Relaxed structures from a DFT study of interstitial P in GaAs (F-43m)

They can include metastable forms, forms that only their symmetry keeps from distorting, and reference structures, such as a clean host or a free molecule. Many lattices were held, and may come from another functional.

A supercell with the defect (32 As, 32 Ga and 1 P atoms, charge -1), relaxed in r2SCAN:
65
Lattice="0 11.3437 0 -11.3437 0 0 0 0 11.3437" pbc="T T T"
Ga -8.476 2.869 0.011
Ga -5.649 5.695 0.014
Ga -0.009 5.714 0.015
Ga -8.427 8.404 0.025
Ga -5.699 11.338 0.023
Ga -3.004 2.978 0.062
As -1.34 10.002 1.344
As -7.071 4.287 1.438
As -1.429 4.276 1.415
As -4.227 7.122 1.421
As -7.105 9.91 1.445
As -9.855 1.471 1.482
As -4.356 1.467 1.491
As -9.934 7.102 1.45
Ga -2.819 0.035 2.772
Ga -0.015 2.851 2.841
Ga -8.515 5.687 2.84
Ga -2.835 5.692 2.848
Ga -5.654 8.52 2.848
Ga -0.043 8.538 2.829
Ga -5.72 2.85 2.893
Ga -8.521 11.326 2.874
As -7.094 1.396 4.245
As -9.926 4.266 4.249
As -4.205 9.934 4.225
As -1.418 1.423 4.253
As -4.253 4.267 4.263
As -7.089 7.102 4.255
As -1.417 7.094 4.267
As -9.971 9.932 4.28
Ga -8.455 2.848 5.612
Ga -5.67 11.325 5.617
Ga -0.005 0.041 5.726
Ga -2.822 2.848 5.669
Ga -5.663 5.688 5.672
Ga -0.007 5.672 5.679
Ga -8.526 8.517 5.661
Ga -2.794 8.547 5.688
As -9.815 1.463 7.013
As -4.339 1.465 7.012
As -1.402 4.244 7.118
As -7.107 4.285 7.072
As -9.955 7.115 7.087
As -4.241 7.102 7.064
As -7.072 9.906 7.059
As -1.473 10.004 7.158
Ga -11.175 2.921 8.477
Ga -5.703 2.863 8.499
Ga -8.54 5.684 8.495
Ga -2.823 5.706 8.495
Ga -5.758 8.399 8.485
Ga -0.004 8.56 8.525
Ga -8.481 11.332 8.478
Ga -3.163 11.294 8.479
P -0.422 0.916 9.344
As -7.093 1.424 9.925
As -4.295 4.332 9.886
As -7.097 6.998 9.926
As -1.419 7.12 9.926
As -9.746 9.783 9.924
As -4.433 9.784 9.92
As -9.895 4.322 9.968
As -2.356 0.913 10.504
Ga -2.828 8.566 11.33
Ga -11.015 11.329 11.315

A supercell with the defect (108 As, 108 Ga and 1 P atoms, charge -1), relaxed in r2SCAN:
217
Lattice="0 17.0155 0 -17.0155 0 0 0 0 17.0155" pbc="T T T"
Ga -8.51 2.841 0.004
Ga -14.143 2.86 0.009
Ga -11.327 5.688 0.005
Ga -5.725 5.726 0.006
Ga -0.003 5.695 0.005
Ga -14.181 8.513 0
Ga -8.503 8.52 0.008
Ga -2.839 8.518 0.005
Ga -11.309 11.3 0.007
Ga -17.012 11.355 0
Ga -5.664 11.353 0.007
Ga -14.062 14.06 0.015
Ga -8.525 14.168 0.008
Ga -11.344 17.013 0.004
Ga -5.697 17.003 0.016
Ga -3.048 2.986 0.067
As -1.347 15.678 1.327
As -9.927 1.419 1.424
As -12.734 4.274 1.431
As -7.113 4.273 1.43
As -1.431 4.262 1.404
As -15.599 7.102 1.429
As -9.922 7.107 1.428
As -4.259 7.098 1.423
As -12.764 9.921 1.426
As -7.079 9.931 1.427
As -1.418 9.935 1.421
As -9.93 12.747 1.432
As -15.585 12.751 1.429
As -4.235 12.785 1.411
As -12.742 15.581 1.432
As -7.117 15.588 1.434
As -15.501 1.461 1.497
As -4.386 1.468 1.507
Ga -2.827 0.034 2.762
Ga -11.331 2.842 2.847
Ga -0.015 2.838 2.834
Ga -14.178 5.678 2.838
Ga -8.517 5.687 2.845
Ga -2.837 5.674 2.837
Ga -11.347 8.512 2.842
Ga -5.667 8.514 2.846
Ga -0.005 8.517 2.844
Ga -14.186 11.336 2.844
Ga -8.498 11.346 2.844
Ga -2.835 11.359 2.837
Ga -5.664 14.186 2.835
Ga -0.022 14.211 2.793
Ga -5.765 2.849 2.913
Ga -11.338 14.171 2.853
Ga -14.136 17.007 2.88
Ga -8.525 17.009 2.851
As -1.426 1.417 4.244
As -15.606 4.261 4.249
As -1.405 12.773 4.244
As -4.227 15.616 4.222
As -12.735 1.422 4.279
As -7.139 1.407 4.304
As -9.922 4.263 4.268
As -4.266 4.259 4.261
As -12.764 7.096 4.26
As -7.087 7.095 4.262
As -1.425 7.095 4.259
As -15.603 9.927 4.266
As -9.924 9.929 4.258
As -4.248 9.934 4.258
As -12.768 12.756 4.261
As -7.08 12.765 4.256
As -15.599 15.589 4.25
As -9.931 15.588 4.273
Ga 0.001 0.001 5.662
Ga -14.186 2.837 5.668
Ga -8.522 2.843 5.698
Ga -2.837 2.839 5.667
Ga -11.348 5.678 5.675
Ga -5.666 5.681 5.68
Ga -0.002 5.677 5.672
Ga -14.183 8.512 5.676
Ga -8.506 8.512 5.674
Ga -2.833 8.516 5.677
Ga -11.344 11.345 5.673
Ga -5.665 11.349 5.674
Ga -0.004 11.354 5.674
Ga -14.189 14.177 5.672
Ga -8.498 14.177 5.676
Ga -2.83 14.19 5.655
Ga -11.343 17.011 5.689
Ga -5.655 17.013 5.661
As -15.602 1.418 7.088
As -9.928 1.415 7.085
As -4.25 1.419 7.091
As -12.769 4.26 7.084
As -7.083 4.26 7.097
As -1.418 4.255 7.09
As -15.602 7.097 7.089
As -9.925 7.094 7.091
As -4.249 7.096 7.095
As -12.763 9.929 7.091
As -7.087 9.929 7.088
As -1.417 9.93 7.095
As -15.606 12.768 7.098
As -9.925 12.761 7.089
As -4.244 12.769 7.081
As -12.775 15.592 7.094
As -7.074 15.593 7.082
As -1.418 15.603 7.089
Ga -2.836 0.001 8.516
Ga -11.327 2.843 8.478
Ga -5.666 2.837 8.512
Ga 0.001 2.837 8.512
Ga -14.187 5.679 8.502
Ga -8.503 5.678 8.507
Ga -2.833 5.674 8.511
Ga -11.345 8.511 8.506
Ga -5.668 8.512 8.504
Ga -0.003 8.508 8.513
Ga -14.186 11.346 8.505
Ga -8.506 11.344 8.505
Ga -2.83 11.355 8.507
Ga -11.351 14.175 8.501
Ga -5.661 14.177 8.505
Ga -0.004 14.189 8.521
Ga -14.192 17.011 8.513
Ga -8.511 17.01 8.481
As -12.708 1.405 9.871
As -7.125 1.422 9.894
As -1.411 1.416 9.935
As -15.587 4.255 9.921
As -9.93 4.263 9.912
As -4.245 4.256 9.935
As -12.766 7.093 9.919
As -7.085 7.094 9.922
As -1.409 7.079 9.935
As -15.604 9.93 9.924
As -9.926 9.927 9.922
As -4.246 9.924 9.915
As -12.77 12.761 9.921
As -7.082 12.755 9.917
As -1.428 12.773 9.935
As -9.918 15.586 9.902
As -4.253 15.59 9.928
As -15.618 15.612 9.951
Ga -14.083 2.846 11.261
Ga -8.521 2.842 11.333
Ga -11.336 5.685 11.335
Ga -5.671 5.676 11.343
Ga -14.188 8.507 11.335
Ga -8.503 8.512 11.337
Ga -2.829 8.512 11.338
Ga -11.353 11.342 11.335
Ga -5.662 11.336 11.332
Ga 0.001 11.357 11.342
Ga -14.183 14.184 11.342
Ga -8.513 14.168 11.324
Ga -11.322 17.007 11.324
Ga -5.727 17.005 11.289
Ga -17.012 0.035 11.405
Ga -2.823 2.831 11.352
Ga -0.004 5.647 11.365
Ga -2.809 14.213 11.381
As -15.455 1.461 12.665
As -4.364 1.452 12.675
As -9.921 12.744 12.747
As -4.263 12.753 12.748
As -12.729 15.585 12.741
As -7.112 15.578 12.746
As -9.926 1.418 12.756
As -1.401 4.22 12.809
As -12.741 4.27 12.75
As -7.116 4.273 12.75
As -15.597 7.09 12.76
As -9.931 7.106 12.751
As -4.247 7.096 12.754
As -12.774 9.926 12.752
As -7.084 9.921 12.752
As -1.417 9.933 12.759
As -15.614 12.782 12.766
As -1.468 15.671 12.836
Ga -16.802 2.91 14.15
Ga -3.177 16.957 14.14
Ga -11.343 2.839 14.177
Ga -5.709 2.854 14.173
Ga -14.138 5.711 14.175
Ga -8.525 5.687 14.174
Ga -2.83 5.683 14.178
Ga -17.014 8.515 14.175
Ga -11.352 8.514 14.17
Ga -5.667 8.512 14.179
Ga -14.187 11.35 14.171
Ga -8.541 11.296 14.169
Ga -2.837 11.356 14.177
Ga -5.788 14.059 14.161
Ga -11.325 14.165 14.169
Ga -0.001 14.222 14.204
Ga -14.151 17 14.154
Ga -8.509 17.011 14.173
P -0.413 0.919 15.05
As -12.757 1.417 15.596
As -7.1 1.417 15.599
As -15.524 4.339 15.63
As -9.926 4.26 15.597
As -4.346 4.352 15.571
As -12.74 7.111 15.603
As -7.119 7.119 15.59
As -1.42 7.104 15.598
As -15.598 9.931 15.596
As -9.929 9.889 15.597
As -4.253 9.933 15.598
As -12.687 12.687 15.583
As -7.167 12.688 15.611
As -1.417 12.771 15.596
As -15.404 15.441 15.6
As -4.44 15.443 15.586
As -9.927 15.593 15.597
As -2.371 0.937 16.149
Ga -2.827 14.226 16.99
Ga -16.662 16.988 17.003

A supercell with the defect (32 As, 32 Ga and 1 P atoms, charge -1), relaxed in HSE06 with r2SCAN's correction to the forces for the k-mesh:
65
Lattice="0 11.3332 0 -11.3332 0 0 0 0 11.3332" pbc="T T T"
Ga -8.467 2.864 0.009
Ga -5.643 5.688 0.016
Ga -0.008 5.707 0.015
Ga -8.417 8.395 0.025
Ga -5.685 11.328 0.017
Ga -2.996 2.971 0.055
As -1.338 9.992 1.342
As -7.064 4.282 1.435
As -1.426 4.272 1.412
As -9.923 7.095 1.447
As -4.221 7.117 1.416
As -7.092 9.903 1.439
As -9.841 1.47 1.48
As -4.346 1.467 1.484
Ga -2.815 0.035 2.767
Ga -0.014 2.848 2.838
Ga -8.506 5.679 2.838
Ga -2.832 5.686 2.843
Ga -5.649 8.512 2.843
Ga -0.042 8.529 2.826
Ga -5.714 2.844 2.888
Ga -8.509 11.313 2.87
As -7.086 1.395 4.241
As -1.415 1.422 4.247
As -9.916 4.261 4.247
As -7.081 7.096 4.249
As -4.2 9.926 4.218
As -4.249 4.263 4.256
As -1.414 7.087 4.261
As -9.959 9.923 4.274
Ga -8.45 2.841 5.611
Ga -5.666 11.312 5.613
Ga -0.005 0.04 5.721
Ga -2.819 2.846 5.662
Ga -5.66 5.681 5.666
Ga -0.006 5.666 5.675
Ga -8.518 8.508 5.656
Ga -2.793 8.537 5.681
As -9.813 1.461 7.013
As -4.334 1.466 7.002
As -1.401 4.24 7.111
As -7.099 4.279 7.065
As -9.944 7.11 7.081
As -4.238 7.095 7.055
As -7.068 9.898 7.054
As -1.471 9.993 7.147
Ga -11.176 2.911 8.477
Ga -5.697 2.859 8.492
Ga -8.533 5.676 8.486
Ga -2.821 5.701 8.485
Ga -5.753 8.391 8.477
Ga -0.004 8.553 8.517
Ga -8.479 11.322 8.474
Ga -3.155 11.287 8.467
P -0.421 0.895 9.329
As -7.084 1.422 9.915
As -4.289 4.327 9.875
As -7.088 6.99 9.915
As -1.416 7.113 9.916
As -9.739 9.776 9.917
As -4.422 9.779 9.904
As -9.887 4.314 9.957
As -2.355 0.896 10.503
Ga -2.824 8.56 11.316
Ga -11.006 11.317 11.31

A supercell with the defect (32 As, 32 Ga and 1 P atoms, charge -1), relaxed in PBEsol with r2SCAN's correction to the forces for the k-mesh:
65
Lattice="0 11.3667 0 -11.3667 0 0 0 0 11.3667" pbc="T T T"
Ga -8.49 2.874 0.008
Ga -2.968 2.981 0.043
Ga -5.644 5.695 0.017
Ga -0.007 5.733 0.022
Ga -8.43 8.41 0.023
Ga -5.7 11.364 0.018
As -1.341 10.034 1.339
As -7.082 4.294 1.439
As -1.43 4.297 1.425
As -4.233 7.143 1.42
As -7.115 9.934 1.44
As -9.874 1.485 1.488
As -4.348 1.48 1.474
As -9.951 7.124 1.456
Ga -2.828 0.039 2.772
Ga -8.53 5.699 2.845
Ga -0.047 8.559 2.834
Ga -5.728 2.851 2.893
Ga -0.019 2.863 2.853
Ga -2.846 5.71 2.857
Ga -5.667 8.54 2.852
Ga -8.543 11.341 2.877
As -7.105 1.39 4.25
As -4.207 9.954 4.228
As -1.422 1.423 4.26
As -9.942 4.275 4.26
As -4.264 4.274 4.268
As -7.102 7.118 4.262
As -1.418 7.107 4.276
As -9.993 9.949 4.291
Ga -8.47 2.849 5.623
Ga -5.678 11.34 5.63
Ga 0 0.045 5.738
Ga -2.825 2.857 5.677
Ga -5.676 5.7 5.683
Ga -0.004 5.682 5.692
Ga -8.541 8.534 5.674
Ga -2.788 8.573 5.698
As -9.849 1.478 7.037
As -4.348 1.476 7.022
As -7.123 4.293 7.086
As -1.411 4.258 7.133
As -9.978 7.135 7.103
As -4.25 7.126 7.068
As -7.091 9.93 7.079
As -1.471 10.037 7.178
Ga -11.239 2.915 8.516
Ga -5.719 2.868 8.519
Ga -8.574 5.684 8.509
Ga -2.834 5.728 8.504
Ga -5.779 8.407 8.5
Ga -0.006 8.581 8.544
Ga -3.166 11.327 8.496
Ga -8.514 11.361 8.496
P -0.421 0.847 9.314
As -7.109 1.423 9.943
As -4.29 4.331 9.898
As -7.109 6.988 9.944
As -1.423 7.136 9.946
As -9.764 9.799 9.946
As -4.441 9.803 9.935
As -9.932 4.319 9.996
As -2.347 0.856 10.572
Ga -11.031 11.358 11.34
Ga -2.832 8.589 11.351
